r2SCAN+rVV10 run on PdCo2 (Cmcm), treated as non-magnetic finished: DOS within ~0.2 eV of E_F = 2.802 states/eV per atom
HSE run on B3 AlP, ε_biax = -1% in the (110) plane finished: calculated band gap = 2.2 eV [measured: unstrained AlP (F-43m): band gap 2.45 eV (300 K, indirect)]
vdW-DF-cx run on AuLa4LiO8 (Cmmm) finished: hole effective mass m_h* harmonically averaged over directions = 1.176 m_e
GGA-PBEsol run on AlGaNP (Cm) finished: calculated band gap = 0.0 eV
LDA run on PtSnTe4 (P2/m), ε_biax = -3% in the (010) plane finished: E_strained − E_unstrained = 19.08 meV atom⁻¹, ⟨σ_∥⟩ (tension positive) = -4.096 GPa
GGA-PBEsol run on AlIn2ScO6 (R3), ε_biax = -1.2% in the (0001) plane finished: lattice strain perpendicular to the (0001) planes = 1.124 %
GGA-PBEsol run on NbTaLi2O6 (Amm2), ε_biax = -1.5% in the (100) plane finished: distance from niobium to the furthest atom in its first coordination sphere = 1.976 Å, lattice strain perpendicular to the (100) planes = 0.791 %
GGA-PBEsol run on WSiC2 (I-42d), -2% biaxial strain in the (001) plane finished: volume per atom = 11 Å^3/atom
HSE06@PBE run on InGa3S4 (P3m1) finished: calculated band gap = 2.1 eV
GGA-PBE run on cubic CoO (Fm-3m) (remark: not the ground state; doubtful) finished: theoretical density = 6.515 g/cm3 [measured: density 6.44 g/cm³ (single crystal, 298 K)]
GGA-PBEsol run on SnSi4Ge5 (I-4m2), -1% [110] uniaxial strain finished: a-axis lattice constant = 3.980 Å, c = 28.34 Å, theoretical density = 4.397 g/cm3, average nearest-neighbor distance = 2.425 Å, minimum first-shell distance around Sn = 2.579 Å, distance from tin to the furthest atom in its first coordination sphere = 2.579 Å
GGA-PBE run on TaGaO4 (Cmc2_1) finished: enthalpy of formation = -2.3 eV atom⁻¹
WC run on Pt2PdNiSi4 (Pm) finished: DOS within ~0.2 eV of E_F = 0.297 states/eV per atom
PET-OMat-S (machine-learned potential) run on Ni2LaGe2 (I4/mmm), -0.5% [001] uniaxial strain (remark: without LO-TO splitting) finished: ω_max(Γ) = 233 cm-1
LDA run on GeSi3C6 (R3m) finished: enthalpy of formation = 0.7 eV atom⁻¹
GGA-PBEsol run on RuAlSc2O6 (R3) finished: DOS within ~0.2 eV of E_F = 0.519 states/eV per atom, spin polarisation in the vicinity of the Fermi level = -94.35 %, largest on-site spin moment = 0.699 μB
r²SCAN run on NbHf3C4 (Pm-3m) finished: enthalpy of formation = -1.0 eV atom⁻¹
GGA-PBE run on Sr2HfMnO6 (P4/mmm) (remark: not the ground state; doubtful) finished: DOS within ~0.2 eV of E_F = 0.160 states/eV per atom, spin polarisation in the vicinity of the Fermi level = 61.23 %
SevenNet-0+D3(BJ) (machine-learned potential) run on hexagonal GaP, -0.5% [11-20] uniaxial strain finished: volume per atom = 20 Å^3/atom [measured: unstrained GaP (F-43m): volume 20.24 Å³/atom (diffraction)]
r²SCAN run on TaAl (Cmmm), on the lattice of WAl finished: average nearest-neighbor distance = 2.687 Å, average nearest-neighbor distance at the 14-coordinate Ta site = 2.884 Å
GGA-PBE run on AgNi (R-3m), +1.5% axial strain along [0001] at fixed cross-section (remark: doubtful) finished: DOS within ~0.2 eV of E_F = 1.010 states/eV per atom
GGA-PBEsol run on WN (P-6m2), using the TaN cell parameters finished: bulk modulus K = 319 GPa [measured: unstrained WN (P-6m2): bulk modulus 342 GPa (powder, hydrostatic volume compression)]
HSE06@PBE run on HfSSe, free-standing 2D crystal finished: EA = 4.6 eV
r2SCAN+rVV10 run on Cu2SSe (P-6m2) (remark: without LO-TO splitting) finished: ω_max(Γ) = 231 cm-1
LDA run on L12 Pt3Mn (Pm-3m), no spin finished: volume per atom = 14 Å^3/atom [measured: Pt3Mn (Pm-3m): volume 14.83 Å³/atom (diffraction)]
AM05 run on Mg4SSe2Te (P3m1) finished: electron effective mass m* = 0.22 m_e
LDA run on orthorhombic PtGe, ε_biax = +2.25% in the (001) plane finished: distance from platinum to the furthest atom in its first coordination sphere = 2.995 Å, lattice strain perpendicular to the (001) planes = -2.462 %
GGA-PBE run on Hf3ZrN2 (Amm2), -1.5% biaxial strain in the (100) plane finished: distance from nitrogen to the furthest atom in its first coordination sphere = 2.277 Å, lattice strain perpendicular to the (100) planes = 0.834 %
MACE-MPA-0 (machine-learned potential) run on HfSiO4 (Cmmm) finished: volume per atom = 10 Å^3/atom [measured: HfSiO4 (I41/amd): volume 10.73 Å³/atom (diffraction)]
GGA-PBEsol run on Ga2AlInO6 (Cm), +3.6% axial strain along [100] at fixed cross-section finished: calculated E_g^dir = 1.862 eV
GGA-PBEsol run on Hf2SrBaO6 (Imm2) finished: electron effective mass m* = 0.58 m_e
GGA-PBEsol run on Cu2CoSnS4 (Fmm2), +2% biaxial strain in the (001) plane finished: largest on-site spin moment = 1.864 μB, E_strained − E_unstrained = 3.877 meV atom⁻¹, ⟨σ_∥⟩ (tension positive) = 1.712 GPa